First-principles data

Formula	Space group	Case	Method	ε(0)	lab value
wurtzite beryllium telluride	P63mc	biaxial ε∥ = -3.6%, (0001) plane	DFT-LDA	8.4	-
matlockite-type BaFI	-	uniaxial strain ε = +1.6% along [100]	GGA-PBEsol	10.1	unstrained BaFI (P4/nmm): static permittivity 8.8
tetragonal lead titanate	P4mm	uniaxial strain ε = -0.75% along [110]	GGA-PBE	31.9	unstrained PbTiO3 (perovskite, P4mm): static permittivity 190 (practical ceramic, possibly modified)
AlInN2	Cm	+0.75% biaxial strain in the (001) plane	r²SCAN	10.3	-